Q: What does DFT (LDA) give for rock salt indium mononitride (Fm-3m, no. 225) (-0.8% biaxial strain parallel to (110))?
A: The volume per atom is 12.0 Å³/atom.
In experiments on unstrained InN (P63mc), the volume is 15.39 Å³/atom (diffraction).

Q: What does DFT-PBEsol give for Pt2SnSiS2 (P21, no. 4)?
A: The speed of sound (longitudinal, polycrystalline) is 5.054 km/s, the transverse wave speed c_T in a polycrystalline solid is 2.767 km/s and the Debye characteristic temperature from elastic data is 353.5 K.

Task: estimate the PET-MAD-S 1.6 (machine-learned potential) result for HfTaNbC3 (P3m1) (+2.4% biaxial strain in the (11-20) plane, other dimensions held).
Answer: strain energy 23.61 meV atom⁻¹ and average of the two in-plane principal stresses (tension taken as positive) 13.10 GPa

Task: estimate the HSE12s result for TaWMoC3 (R3).
Answer: volume per atom 10.5 Å³/atom

Q: What does PBEsol+D3(BJ) give for ordered Sr0.75Ca1.25As (C2, no. 5) (+2.25% shear, axes [010] and [001])?
A: The theoretical E_g is 0.00 eV.

Task: estimate the optB86b-vdW result for kawazulite (Bi2Te2Se) (-3% uniaxial strain parallel to [1-100]).
Answer: volume per atom 32.3 Å³/atom

Task: estimate the DFT-PBEsol result for Mg2Y2Au2AgZn (P-4m2, no. 115).
Answer: elastic constant C33 107.7 GPa, elastic constant C44 27.71 GPa, isotropic Poisson ratio (VRH) 0.371, speed of sound (longitudinal, polycrystalline) 3.719 km/s, transverse wave speed c_T in a polycrystalline solid 1.685 km/s and Debye characteristic temperature from elastic data 208.9 K

Task: estimate the DFT-r2SCAN result for molybdenum dinitride (P63/mmc, no. 194) (+2.4% uniaxial strain parallel to [11-20]).
Answer: theoretical E_g (direct) 1.219 eV

Q: What does DFT-HSE06 give for AgGaI4 (I-4, no. 82) (3 GPa)?
A: The theoretical E_g (direct) is 3.118 eV.

Q: What does DFT-PBEsol give for Nb4Ta3TiSi4 (C2/m, no. 12)?
A: The transverse wave speed c_T in a polycrystalline solid is 2.763 km/s and the Debye characteristic temperature from elastic data is 365.3 K.

Task: estimate the DFT-HSE06 result for carborundum (P42/mnm, no. 136) (-2% uniaxial strain parallel to [100]).
Answer: theoretical E_g 3.03 eV
Measurements on unstrained SiC (α, P63mc) find a band gap of 3.02 eV (indirect).

Task: estimate the DFT-HSE06 result for B6PAs3Sb2 (P3m1, no. 156).
Answer: theoretical E_g 1.11 eV

Task: estimate the DFT-PBEsol result for MgZn3O4 (P-43m).
Answer: volume per atom 11.8 Å³/atom

Q: What does PET-MAD-S 1.6 (machine-learned potential) give for NaRhSe2 (R-3m)?
A: The heat of formation is -0.84 eV atom⁻¹.

Q: What does SG4 give for La2PTe (R-3m, no. 166)?
A: The electronic DOS in a window of about ±0.2 eV centered on the Fermi energy is 0.420 states/eV per atom, the average Fermi velocity is 5.406 10⁵ m/s, the polarization-averaged intraband plasma energy is 3.594 eV, the ab-plane unscreened plasma frequency is 3.937 eV, the c-axis Drude plasma frequency is 2.784 eV and the mean ρ_0 × λ over crystal directions is 22.40 10⁻¹⁶ Ω m².

Task: estimate the DFT-r2SCAN result for InGa4N2As3 (R3m) (at 1.5 GPa).
Answer: length of lattice vector a 3.718 Å, cell length c 46.62 Å, crystallographic density D_x 5.770 g/cm^3, avg. NN distance r_NN 2.208 Å, shortest center-to-vertex distance in the As coordination polyhedron 2.342 Å and longest center-to-vertex distance in the As coordination polyhedron 2.532 Å

Task: estimate the DFT-HSE06 result for Ta2W (I4/mmm, no. 139) (remark: without LO-TO splitting).
Answer: highest Γ-point phonon frequency 174 cm-1

Q: What does DFT (LDA) give for Cu2Al2Te2SeS (P1)?
A: The volume per atom is 22.5 Å³/atom.

Task: estimate the DFT-HSE06 result for MoGeSi (P-62m, no. 189).
Answer: volume per atom 14.9 Å³/atom

Q: What does MACE-MPA-0 (machine-learned potential) give for K4SeTe (R-3m)?
A: The compression modulus is 12 GPa.

Task: estimate the DFT (LDA) result for Mo2SSe2Te (P3m1, no. 156) (remark: doubtful: it includes the strain energy of another functional's geometry).
Answer: heat of formation -0.46 eV atom⁻¹

Task: estimate the SCAN+rVV10 result for Sn2Pt2S4TeSe3 (Cm) (remark: doubtful: it includes the strain energy of another functional's geometry).
Answer: heat of formation -0.49 eV atom⁻¹

Q: What does DFT-PBEsol give for Ag2PbSTe2 (Cmc21, no. 36)?
A: The volume per atom is 30.2 Å³/atom.

Task: estimate the DFT-PBEsol result for InAl2N3 (I-4m2, no. 119).
Answer: theoretical E_g 1.72 eV